Simulation summary

ordered CuS0.5Te0.5 (#99), 2D sheet, 4 layers; r²SCAN (remark: doubtful); work function Φ 5.0 eV
Al5BO (#5); PBEsol; volume per atom 18 A^3/atom
YAl2N3 (#164), Pb_Al defect, 1 in 8; PBE; substitution energy 6.1 eV
Y2ScAlN4 (R-3m), (11-20) surface, 6.6 Å film; PBE; conduction band minimum below the vacuum level 2.0 eV
rutile (TiO2), (110) surface plane, 9.7 Å film; PBE; ionization potential (IP) 7.4 eV; vs experiment: ionisation energy = 8.2 eV ((110) face)
(010)-oriented AuCuSn2 surface (#44), 16.0 Å film; r²SCAN; work function Φ 4.6 eV
Ru2Pt (R32), Au substituting for Ru (next to 6 Pt and 6 Ru), 1 in 16; MACE-MPA-0 (machine-learned potential); substitution energy 1.3 eV
TiSe2, Zr_Ti defect in a sheet, 1 in 12; r²SCAN; conduction band minimum below the vacuum level 5.4 eV
(100)-oriented TiAl surface (#129), 7.0 Å film; LDA; near-Fermi-level density of states (DOS, window half-width ≈ 0.2 eV) 0.915 states/eV per atom
Pt2NiCuAl5 (#156); PBEsol; volume per atom 16 A^3/atom
ordered CsCd0.5Hg0.5F3 (#225); r²SCAN (remark: doubtful: it includes the strain energy of another functional's geometry); ΔH_mix relative to CsHgF3 (Pm-3m) and CsCdF3 (Pm-3m) 0.811 meV per atom
PbTiO3 (#35), P_O defect (2-fold site), under -2.4% of biaxial strain in the (110) plane, 1 in 24; HSE06 (remark: doubtful); calculated maximum gap around the Fermi energy 1.248 eV